DFT results

* defect chalcopyrite zinc indium selenide, neutral vacant indium site (VIn) (site 1 of 2), 35-atom cell: B3LYP (remark: doubtful) calculated largest eigenvalue gap in the neighborhood of the Fermi level 1.472 eV; vs measured: undoped ZnIn2Se4 (I-4): band gap = 1.82 eV
* stannite SnHgCu2Se4 (I-42m, no. 121): HSE06 hybrid DFT calculated largest eigenvalue gap in the neighborhood of the Fermi level 0.316 eV, calculated occupied-unoccupied gap 0.316 eV; vs measured: band gap = 0.17 eV (stannite, 300 K, direct)
* ScLaSi2O7 (C2, no. 5): DFT (PBE) calculated largest eigenvalue gap in the neighborhood of the Fermi level 4.578 eV, calculated occupied-unoccupied gap 4.578 eV
* epsilon-InSe (P-6m2): HSE06@PBE calculated largest eigenvalue gap in the neighborhood of the Fermi level 0.894 eV, calculated occupied-unoccupied gap 0.894 eV; vs measured: band gap = 1.31 eV (4 K, near-band-edge photoluminescence peak)
* triclinic CaGe2O5, neutral vacant germanium site (VGe) (site 3 of 3), 32-atom cell: DFT (PBE) calculated largest eigenvalue gap in the neighborhood of the Fermi level 2.286 eV, calculated occupied-unoccupied gap 0.000 eV
* Al2InAs3 (P3m1, no. 156), silicon substituting for aluminum (SiAl) (site 2 of 2), 1 in 8: PBE+D4 (remark: doubtful: the moment doesn't fit the electron count, so bands are partly filled on this k-mesh) calculated largest eigenvalue gap in the neighborhood of the Fermi level 0.203 eV, calculated occupied-unoccupied gap 0.000 eV
* wurtzite cadmium(II) selenide (P63mc, no. 186): rSCAN calculated largest eigenvalue gap in the neighborhood of the Fermi level 0.962 eV, calculated occupied-unoccupied gap 0.962 eV; vs measured: band gap = 1.8 eV (0 K)
* tantalum(V) oxide (Pbam, no. 55), neutral vacant oxygen site (VO) (site 3 of 3), 28-atom cell: DFT (PBEsol) calculated largest eigenvalue gap in the neighborhood of the Fermi level 2.236 eV, calculated occupied-unoccupied gap 0.921 eV; vs measured: undoped Ta2O5 (phase not stated): band gap = 4.0 eV (approximate)
* ordered Ga0.5Al1.5O3 (R3, no. 146): DFT (PBEsol) calculated largest eigenvalue gap in the neighborhood of the Fermi level 4.416 eV, calculated occupied-unoccupied gap 4.416 eV; vs measured: Ga0.5Al1.5O3 (alloy, R-3c): band gap = 7.88 eV (film, XPS energy-loss onset)
* In5Al2P6As (Imm2): optB86b-vdW calculated largest eigenvalue gap in the neighborhood of the Fermi level 0.678 eV, calculated occupied-unoccupied gap 0.678 eV
* ordered InSe0.75S0.25 (P3m1, no. 156): HSE06@PBE calculated largest eigenvalue gap in the neighborhood of the Fermi level 1.114 eV, calculated occupied-unoccupied gap 1.114 eV
* BiSbTe3, two-dimensional crystal: r²SCAN+D3(BJ) calculated largest eigenvalue gap in the neighborhood of the Fermi level 1.017 eV, calculated occupied-unoccupied gap 1.017 eV
* lanthanum lutetium oxide (P3m1, no. 156), hafnium substituting for lutetium (HfLu), 1 in 6: PBE0@PBE calculated largest eigenvalue gap in the neighborhood of the Fermi level 3.875 eV, calculated occupied-unoccupied gap 1.912 eV, cell spin magnetic moment 1 μ_B, maximum local spin moment 0.128 μ_B; vs measured: undoped LaLuO3 (perovskite, Pnma): optical gap = 5.6 eV
* SnHfO4 (Cmmm, no. 65), tantalum substituting for hafnium (TaHf), under -0.8% of biaxial strain in the (010) plane ({110} on the underlying tetragonal axes), 1 in 4: DFT (PBEsol) calculated largest eigenvalue gap in the neighborhood of the Fermi level 2.337 eV, calculated occupied-unoccupied gap 0.000 eV
* SnGa4SiO10 (Amm2, no. 38), nitrogen substituting for oxygen (NO) (site 2 of 6), 5% N: HSE06@PBE (remark: doubtful) calculated largest eigenvalue gap in the neighborhood of the Fermi level 2.202 eV
* BeZn2S2Te (Imm2), neutral Te-on-S antisite (next to 4 Zn), 30-atom cell: DFT (PBE) calculated largest eigenvalue gap in the neighborhood of the Fermi level 1.452 eV, calculated occupied-unoccupied gap 1.452 eV
* AlNbO4 (Pnc2): HSE06@PBE calculated largest eigenvalue gap in the neighborhood of the Fermi level 5.151 eV, calculated occupied-unoccupied gap 5.151 eV
* spinel MgRh2O4 (Fd-3m), Au substituting for Mg, 1 in 8: B3LYP calculated largest eigenvalue gap in the neighborhood of the Fermi level 1.587 eV, maximum local spin moment 0.190 μ_B
* ordered ZnSe0.5Te0.5 (P3m1, no. 156), neutral antisite selenium on the zinc sublattice (SeZn) (next to 1 Se and 3 Te), 36-atom cell: PBE0 calculated largest eigenvalue gap in the neighborhood of the Fermi level 1.934 eV, calculated occupied-unoccupied gap 1.934 eV; vs measured: undoped ZnSe0.5Te0.5 (alloy, F-43m): band gap = 2.12 eV
* Zn2SiGeAs4 (I-4, no. 82), indium substituting for silicon (InSi), 1 in 4: PBE+D3(BJ) calculated largest eigenvalue gap in the neighborhood of the Fermi level 0.456 eV, calculated occupied-unoccupied gap 0.000 eV
* GeSb2S4 (R3m, no. 160): DFT-LDA calculated largest eigenvalue gap in the neighborhood of the Fermi level 0.221 eV, calculated occupied-unoccupied gap 0.221 eV
* TiHfPbSrO6 (I-4, no. 82): DFT (PBEsol) calculated largest eigenvalue gap in the neighborhood of the Fermi level 2.549 eV, calculated occupied-unoccupied gap 2.549 eV
* Al2BiScO6 (R3, no. 146), cadmium substituting for bismuth (CdBi), 1 in 4: DFT (PBE) calculated largest eigenvalue gap in the neighborhood of the Fermi level 3.418 eV, calculated occupied-unoccupied gap 0.000 eV
* ordered Hf0.5Ti0.5O2 (Pc, no. 7): HSE06 hybrid DFT calculated largest eigenvalue gap in the neighborhood of the Fermi level 4.829 eV, calculated occupied-unoccupied gap 4.829 eV; vs measured: Hf0.5Ti0.5O2 (orthorhombic, Pbcn): optical gap = 3.42 eV (film, as deposited, indirect allowed transition, XPS Hf:Ti 0.48:0.52, optical absorption)
* α-BeCl2 (Ibam): HSE06@PBE calculated largest eigenvalue gap in the neighborhood of the Fermi level 7.899 eV, calculated occupied-unoccupied gap 7.899 eV
* NaLuS2 (R-3m): HSE06@PBE calculated largest eigenvalue gap in the neighborhood of the Fermi level 3.288 eV, calculated occupied-unoccupied gap 3.288 eV
* BC2N (P2221, no. 17), phosphorus substituting for nitrogen (PN), under -0.8% of biaxial strain in the (010) plane, 1 in 8: PBE0@PBE calculated largest eigenvalue gap in the neighborhood of the Fermi level 3.235 eV, calculated occupied-unoccupied gap 3.235 eV; vs measured: undoped BC2N (phase not stated): band gap = 2.0 eV
* SnGeSi4N8 (Pm), C substituting for N (site 3 of 8), 1 in 16: HSE06@PBE (remark: doubtful) calculated largest eigenvalue gap in the neighborhood of the Fermi level 2.119 eV
* SiGe (Cm): PW91 calculated largest eigenvalue gap in the neighborhood of the Fermi level 0.403 eV, calculated occupied-unoccupied gap 0.403 eV; vs measured: Si0.5Ge0.5 (alloy, amorphous): optical gap = 1.43 eV (film, hydrogenated a-Si,Ge:H, about 50 at.% Ge, magnetron sputtered, Tauc plot)
* InBPSb (R3m, no. 160), neutral vacant phosphorus site (VP), 28-atom cell: DFT (PBE) (remark: doubtful) calculated largest eigenvalue gap in the neighborhood of the Fermi level 0.330 eV
* BST 50/50 (P4mm, no. 99): HSEsol calculated largest eigenvalue gap in the neighborhood of the Fermi level 3.262 eV, calculated occupied-unoccupied gap 3.262 eV; vs measured: Ba0.5Sr0.5TiO3 (alloy, Pm-3m): optical gap = 3.96 eV (film)
* Cu2O (P42/nnm), N substituting for O, under +0.8% of biaxial strain in the (001) plane, 1 in 8: DFT (PBEsol) calculated largest eigenvalue gap in the neighborhood of the Fermi level 0.479 eV, calculated occupied-unoccupied gap 0.000 eV; vs measured: undoped Cu2O (phase not stated): band gap = 2.0 eV (direct, approximate value)